Calculated properties

Crystal	Symmetry	Case	Theory	Remark	max. atomic spin moment ms [Bohr magnetons]	experiment
Fe₂K₂Rb₄O₅	Cm, No. 8	-	SOGGA	-	3.218	-
GaCl	C2/m, No. 12	neutral point defect Cl_Ga, 32-atom cell	LDA	-	0.000	-
corundum-type V₂O₃	R3̄c, No. 167	(112̄0) facet, 4.8 Å film	HSE06	-	1.939	-
LuF₃	Pm3̄m, No. 221	neutral point defect Cuᵢ, 32-atom cell	HSE06	doubtful: two programs disagree under PBEsol	0.557	-
Mn₂O₃	Ia3̄, No. 206	-	PBEsol	-	3.446	Mn2O3 (Pbca): ordered moment 4.2 μB (for Mn, 2 K, neutron powder diffraction)
WNiO₄	P2/c, No. 13	-	AM05	not the ground state	1.509	ordered moment 2.25 μB (single crystal, for Ni, single-crystal neutron diffraction)
Mg3ZnV2O8	R-3m	-	HSE06	-	1.096	-
MnLiBO₃	P6̄, No. 174	-	TASK	not the ground state	4.618	-